Computed values

SCAN run on chalcopyrite CdGeAs2 (I-42d), (110) surface, 8.6 Å film (remark: doubtful: it includes the strain energy of another functional's geometry) finished: surface energy = 0.58 J/m²
GGA-PBE run on Mg4PdZn (C2/m), (100) surface, 10.0 Å film finished: work function = 3.38 eV
r²SCAN run on ordered TiTa0.5Nb0.5Ni2Al4 (Fmm2, orthorhombic) (remark: doubtful: it includes the strain energy of another functional's geometry) finished: energy of mixing from TiTaNi2Al4 and TiNbNi2Al4 in the Pmm2 structure = -0.423 meV/atom
GGA-PBEsol run on ordered Ga0.8Al0.2P0.2As0.8(100) surface (I-4m2, tetragonal), t_film = 8.0 Å finished: electron affinity = 4.15 eV
revPBE run on lithium iron arsenide (LiFeAs) (P4/nmm, tetragonal), (100) surface, t_film = 3.8 Å finished: density of states within about 0.2 eV of the Fermi level = 0.584 states/eV per atom, spin polarisation near the Fermi level = 27.99 %, largest spin moment on one atom = 2.361 μB
GGA-PBE run on ordered BaGe0.5Si0.5 (Amm2, orthorhombic), neutral vacant barium site (Va_Ba) (next to 8 Ba, 4 Ge and 3 Si), 28-site supercell finished: density of states within about 0.4 eV of the Fermi level = 0.383 states/eV per atom
r2SCAN+rVV10 run on 3R-molybdenum disulfide, freestanding sheet, number of layers: 4 (remark: doubtful) finished: ionization potential = 5.25 eV [expt.: MoS2 (2H monolayer, P63/mmc): ionisation energy 6.02 eV (monolayer, UPS)]
HSE06 run on TiO2 (Pnma), (010) surface, 5.7 Å film finished: electron affinity = 3.95 eV [expt.: TiO2 (rutile, P42/mnm): electron affinity 4 eV (single crystal, vacuum-reduced n-type, derived using Au work function 4.9 eV, Au Schottky barrier height)]
MACE-MPA-0 (machine-learned potential) run on ordered SnS1.25Se0.75 (R3m, rhombohedral) finished: bulk modulus = 35 GPa
HSE03 run on Al4Se3S (P3m1), Cl substituting for S, 1 in 4 (remark: doubtful) finished: net spin moment of the cell = 0.500 μB, largest spin moment on one atom = 0.022 μB
HSE06@PBE run on ordered Ge0.5Sn0.5S0.5Se0.5(11-20) surface (R3m, rhombohedral), t_film = 4.0 Å finished: electron affinity = 3.61 eV
LDA run on CdInGaS4 (Ama2) finished: hole mass (harmonic mean over directions) = 0.561 m_e
PET-OMat-S (machine-learned potential) run on zirconium nitride (ZrN) (P63/mmc, hexagonal), (10-10) surface, t_film = 11.0 Å finished: surface energy = 1.53 J/m²
HSE06@PBE run on sodium beryllium oxide (Na2Be2O3) (P21/c, monoclinic), (001) surface, t_film = 9.8 Å finished: calculated band gap = 4.63 eV
MACE-MPA-0 (machine-learned potential) run on ordered Mg0.5Zn0.5O (P3m1, trigonal), neutral vacant magnesium site (Va_Mg), supercell size: 36 atoms, reference: pure elements finished: formation energy = 6.54 eV
PBE+D3(BJ) run on Bi2InSbTe6, lead substituting for bismuth (Pb_Bi) (site 1 of 2) in a sheet, 1 out of 4 (remark: doubtful: the moment doesn't fit the electron count, so bands are partly filled on this k-mesh) finished: net spin moment of the cell = 0.674 μB, largest spin moment on one atom = 0.052 μB
PBE+D3 run on indium gallium magnesium oxide (InGaMgO4) (R3m, rhombohedral), (11-20) surface, t_film = 8.3 Å finished: electron affinity = 3.98 eV
PBE+D3 run on w-aluminum nitride(11-20) surface, t_film = 4.7 Å finished: ionization potential = 5.33 eV [expt.: AlN (P63mc): ionisation energy 9.5 eV (air-exposed epitaxial film, unchanged after sputter and anneal, synchrotron ARUPS)]
rev-vdW-DF2 run on W4S5Te3 (P3m1), Sb substituting for Te (site 2 of 3), 11.1% Sb finished: lattice constant a = 3.279 Å, lattice constant c = 26.28 Å, mean distance from the doped site to its 3 nearest neighbours = 2.800 Å, change in volume per atom = -0.508 %
PBE+D3(BJ) run on ordered MoS1.5Se0.5 (C2/m, monoclinic) finished: hole mass (harmonic mean over directions) = 0.784 m_e
HSE06@PBE run on 2H-silicon carbide(10-10) surface, hydrogen-terminated film, 10.6 Å thick finished: calculated smallest direct gap = 4.115 eV [expt.: bulk SiC (cubic, F-43m): smallest direct gap 6.0 eV (300 K)]
GLLB-SC run on ordered Ca0.5Sr0.5F2 (R-3m, rhombohedral) finished: calculated smallest direct gap = 12.94 eV
GGA-PBEsol run on IGZO (InGaZnO4) (R3m, rhombohedral), neutral zinc-on-gallium antisite (Zn_Ga), 28-site supercell (remark: doubtful: the moment doesn't fit the electron count, so bands are partly filled on this k-mesh) finished: net spin moment of the cell = 0.809 μB, largest spin moment on one atom = 0.103 μB
PET-MAD-S 1.6 (machine-learned potential) run on CdZn2S2Se(100) surface (I-4m2, tetragonal), t_film = 7.9 Å finished: surface energy = 0.45 J/m²